Simulation summary

Calculations on tetragonal SrMg3SiN4 (I41/a, no. 88) with revPBE+D3 yield a volume of 12.3 Å³ per atom. Measurements on it find a volume of 12.40 Å³/atom (293 K, diffraction).

Calculations on BaSm2Ti4O12 (Pm) with revPBE+D3 yield a volume of 12.2 Å³ per atom.

With r2SCAN, we obtain for cubic UAl3 (Pm-3m, no. 221) a volume of 19.6 Å³ per atom. Experimentally, it has a volume of 19.23 Å³/atom (diffraction).

Calculations on B2 LaMg (Pm-3m) with vdW-DF2 yield a volume of 32.7 Å³ per atom. As measured, LaMg (Pm-3m) has a volume of 31.29 Å³/atom (diffraction).

With BLYP, we obtain for monoclinic Tl2Te3 (Cc, no. 9) (remark: it relaxed far from the starting structure) a volume of 45.4 Å³ per atom. When it is measured, the volume is 32.91 Å³/atom (diffraction).

With r²SCANh, we obtain for alpha-CdSO4 a volume of 12.2 Å³ per atom. Experiment gives it a volume of 12.12 Å³/atom (diffraction).

Calculations on antifluorite Rb2O with PBE+D3 yield a volume of 25.7 Å³ per atom. In experiments on it, the volume is 25.52 Å³/atom (diffraction).

With PBE+D3, we obtain for monoclinic LiYbW2O8 (P2/c, no. 13) a volume of 12.1 Å³ per atom. In the lab, LiYbW2O8 (P2/c) shows a volume of 11.82 Å³/atom (diffraction).

With B3LYP, we obtain for monoclinic P2Se5 (P21/c, no. 14) (remark: it relaxed far from the starting structure) a volume of 81.2 Å³ per atom. Measurements on it find a volume of 26.97 Å³/atom (295 K, diffraction).

With r2SCAN, we obtain for zinc-blende ZnSe (F-43m, no. 216) a volume of 22.8 Å³ per atom. As measured, ZnSe (F-43m) has a volume of 22.76 Å³/atom (diffraction).

With r²SCAN-L, we obtain for orthorhombic CsBi3Se5 (Pnma, no. 62) a volume of 33.3 Å³ per atom. In the lab, it shows a volume of 32.86 Å³/atom (293 K, diffraction).

With BEEF-vdW, we obtain for orthorhombic SrHfO3 (Pnma, no. 62) a volume of 14.1 Å³ per atom.

Calculations on C15 Laves phase CeIr2 with PET-OMat (a learned potential that was trained on PBE), at its own relaxed structure and not DFT's yield a volume of 18.4 Å³ per atom.

With RPBE, we obtain for B1 KI a volume of 51.2 Å³ per atom. When it is measured, the volume is 43.78 Å³/atom (diffraction).

With SCAN, we obtain for tetragonal LaAgSb2 (P4/nmm, no. 129) a volume of 26.4 Å³ per atom.

With PBE0, we obtain for monoclinic TeCl4 (C2/c, no. 15) (remark: it relaxed far from the starting structure) a volume of 39.4 Å³ per atom. In the lab, it shows a volume of 29.59 Å³/atom (173 K, diffraction).

With r2SCAN, we obtain for lithiophilite (LiMnPO4) a volume of 10.7 Å³ per atom. Measurements on it find a volume of 10.81 Å³/atom (diffraction).

With r²SCANh, we obtain for B1 NaI a volume of 33.7 Å³ per atom. Measurements on it find a volume of 33.90 Å³/atom (diffraction).

With revPBE, we obtain for CsSbSe2 (P21/c) a volume of 42.0 Å³ per atom. In experiments on it, the volume is 35.65 Å³/atom (diffraction).

Calculations on skutterudite IrSb3 with LAK yield a volume of 26.6 Å³ per atom. When it is measured, the volume is 24.76 Å³/atom (diffraction).

With r²SCAN+rVV10, we obtain for orthorhombic CaBi2 (Cmcm, no. 63) a volume of 30.6 Å³ per atom. Experiment gives it a volume of 30.82 Å³/atom (diffraction).

Calculations on MnBr2 (P-3m1) with r2SCAN yield a volume of 28.1 Å³ per atom.

With LAK, we obtain for Na2O2 (P-62m) a volume of 11.9 Å³ per atom. Experiment gives Na2O2 (P-62m) a volume of 12.40 Å³/atom (diffraction).

Calculations on olivine Cd2GeO4 with HSE06+D3 yield a volume of 13.5 Å³ per atom. As measured, it has a volume of 13.54 Å³/atom (diffraction).